Computed values

B3PW91 gives a carbon dopant on a silicon site (CSi) in zircon (ZrSiO4) (substitution level 1/6) a computed widest gap near the Fermi level of 6.215 eV and a computed gap between filled and empty levels of 6.215 eV. In experiments on undoped ZrSiO4 (I41/amd), the band gap is 7.1 eV (estimate from synchrotron-excited luminescence spectra).